How well do first-principles methods describe Pr2O2Te (I4/mmm)?

Lattice constant a. Experiment gives 4.056 Å (diffraction), 4.06 Å and 4.054 Å (powder X-ray diffraction). Calculations give 3.962 Å with PBEsol.

Volume. In the lab it is 21.16 Å³/atom (diffraction). Calculations give 21.61 Å³/atom with r2SCAN+rVV10, 22.05 Å³/atom with SevenNet-l3i5 (machine-learned potential), 21.93 Å³/atom with r²SCAN, 22.17 Å³/atom with PBE, 21.71 Å³/atom with MACE-MPA-0 (machine-learned potential), 21.99 Å³/atom with PET-OMat-S (machine-learned potential), 21.79 Å³/atom with HSE06 and 19.84 Å³/atom with PBEsol.

Band gap. In the lab it is 2.6 eV (optical gap, roughly, at an unstated temperature, from a diffuse-reflectance Tauc plot, on a powder). Calculations give 0.00 eV with MS-B86bl, 0.00 eV with PBEsol, 0.32 eV with r²SCAN and 0.00 eV with PBEsol+SOC.